Computed values

Cr-Co-Zn compound CrCo2Zn (space group Fm-3m) by TM → cell volume per atom 11.1 Å³/atom
MgZnSe2 (space group Pmn21) by PBEsol → lowest zone-centre optic mode frequency (negative when imaginary) 33.23 1/cm, relative permittivity εr (electronic contribution, averaged over directions) 5.804, average lattice thermal conductivity at room temperature 4.549 W/m-K, average κL at room temperature (isotopically pure) 4.651 W/m-K, n∞ (orientational average) 2.409
Cs2TaSBr5 (space group I4mm) by r2SCAN → ΔHf -1.68 eV/atom
SrAgSi (strontium silver silicide) (space group P6_3/mmc) by LDA → DOS within ~0.2 eV of EF 0.849 states/eV per atom
Sc-Mn-Ni compound ScMnNi4 (space group F-43m) by WC → DOS within ~0.2 eV of EF 0.848 states/eV per atom, electron spin polarization in an energy window around EF -50.24 %, maximum spin magnetic moment on a single atom 3.741 μB
LaZr3N4 (space group Pm-3m) by r2SCAN → DOS within ~0.2 eV of EF 0.325 states/eV per atom, polycrystalline shear modulus in the Voigt-Reuss-Hill approximation 132.3 GPa, Young's modulus E in the Hill approximation 329.8 GPa, elastic modulus C11 429.6 GPa, elastic modulus C12 109.8 GPa, elastic modulus C44 116.6 GPa
Pd2Sn3 (space group P-3m1) by r2SCAN → ρ 8.779 g/cm3, nearest-neighbor distance averaged over all atoms 2.783 Å, lattice parameter a 4.506 Å, lattice parameter c 6.120 Å, mean first-shell distance at the Sn site 3.049 Å
ordered W0.5Mo0.5Ru (space group Cmmm) by HSE12 → DOS within ~0.2 eV of EF 0.780 states/eV per atom, average vF 5.988 10⁵ m/s
BFCl2 (space group Cmcm), at 1.5 GPa by PET-OMat-S+D3(BJ) (machine-learned potential) (remark: without LO-TO splitting) → highest Γ-point phonon frequency 1223 1/cm
Ag2ZnGa (space group Cmmm) by HSE06 (remark: doubtful: it relaxed to a cell whose proportions differ from the given one's by over 8%) → DOS within ~0.2 eV of EF 0.278 states/eV per atom, average vF 10.77 10⁵ m/s
Ag-Zn compound Ag2Zn3 (space group R-3m) by WC → DOS within ~0.2 eV of EF 0.224 states/eV per atom
CdHg2ZnTe4 (cadmium mercury zinc telluride) (space group P-4m2) by evGW0@r²SCAN → theoretical Eg (direct) 0.758 eV
Sr3S2Te (space group P-3m1) by PET-OMAD-S (machine-learned potential) → cell volume per atom 29.4 Å³/atom
InN (space group F-43m), -4.5% biaxial strain in the (110) plane by r2SCAN → ρ 7.212 g/cm3, nearest-neighbor distance averaged over all atoms 2.125 Å, minimum first-shell distance around In 2.125 Å, largest In–ligand distance in the first coordination shell 2.142 Å, perpendicular strain ε⊥ along the (110) normal 4.130 % [experiment: unstrained InN (cubic, F-43m): density 6.97 g/cm³ (X-ray)]
ZrMoGeS6 (space group P3m1) by rVV10 → elastic modulus C33 47.23 GPa, elastic modulus C44 13.05 GPa, Hill-averaged Poisson ratio 0.241
ordered Mg0.875Zn0.125 (space group P-6m2) by HSE06 (remark: doubtful) → DOS within ~0.2 eV of EF 0.318 states/eV per atom
ordered In0.5Al1.5O3 (space group Cm) by r²SCAN+rVV10 → electron effective mass 0.36 m₀
Ba2ZrSnO6 (barium zirconium tin oxide) (space group Fm-3m) by rVV10 (remark: doubtful: the cell and its end members may not have kept one structure) → excess enthalpy over a mechanical mixture of I4/mcm BaZrO3 and I4/mcm BaSnO3 -26.61 meV atom⁻¹
Nb-Al compound NbAl (space group Cmcm) by r²SCAN-L → ΔHf -0.31 eV/atom
Ba4PbTe5 (space group I4/mmm) by BLYP → electron effective mass 0.21 m₀
Sc6Al2O (scandium aluminum oxide) (space group Fm-3m) by HSE03 → Hill-averaged Poisson ratio 0.244, isotropic aggregate VP 6.823 km s⁻¹, transverse acoustic velocity vT in polycrystalline form 3.970 km s⁻¹, Debye characteristic temperature from elastic data 489.7 K
Be2Cd3S3Te2 (space group R3m) by r2SCAN (remark: without LO-TO splitting) → highest Γ-point phonon frequency 583 1/cm
Ti-Cu-Pd compound Ti3Cu2Pd (space group P4/mmm) by r²SCAN-L (remark: doubtful: it includes the strain energy of another functional's geometry) → ΔHf -0.16 eV/atom
LuAuSi (lutetium gold silicide) (space group P6_3/mmc) by r2SCAN → Drude plasma energy ħω_p averaged over directions 3.926 eV, free-carrier plasma energy in the ab plane 3.818 eV, ωp ∥ c 4.133 eV, product of resistivity and electron mean free path, averaged over directions 19.64 10⁻¹⁶ Ω m², basal-plane ρλ 26.20 10⁻¹⁶ Ω m², (ρλ)_c 13.08 10⁻¹⁶ Ω m²
magnesium fluorotitanate (MgTiF6) (space group C2/m) by LDA → ΔHf -3.72 eV/atom
YLaRu2Sn2 (space group P4mm) by mBEEF (remark: doubtful: it includes the strain energy of another functional's geometry) → ΔHf -0.65 eV/atom
BaCu2GeS4 (space group P3121), +1.6% biaxial strain in the (0001) plane by r2SCAN (remark: without LO-TO splitting) → highest Γ-point phonon frequency 382 1/cm
VRhCoZn (space group I-4m2), at 20 GPa by HSE06 (remark: without LO-TO splitting) → highest Γ-point phonon frequency 295 1/cm
Ta2WVC4 (space group Amm2) by HSE06 → DOS within ~0.2 eV of EF 0.474 states/eV per atom
MnS2 (space group Pa-3) by r²SCAN+rVV10 → cell volume per atom 13.9 Å³/atom
Ca3BrCl5 (space group Amm2) by MS2 → electron effective mass 0.98 m₀
AuO2F6 (space group P-1), at 1 GPa by BEEF-vdW → cell volume per atom 14.1 Å³/atom [experiment: AuO2F6 (P-1) at ambient pressure: volume 13.27 Å³/atom (diffraction)]